First-principles data

When Au (No. 229) is calculated with SevenNet-0 (machine-learned potential), the V/N is 18.3 Å3/atom. Measurements on Au (Fm-3m) find a volume of 16.88 Å³/atom (293 K, diffraction).
When AsIn₆P₅ (No. 21) (biaxially strained by -2.4% in the (001) plane, cell otherwise fixed) is calculated with GFN1-xTB (tight binding), the strain energy Es is 14.62 meV per atom and the direction-averaged in-plane stress σip (positive for tension) is -3.839 GPa.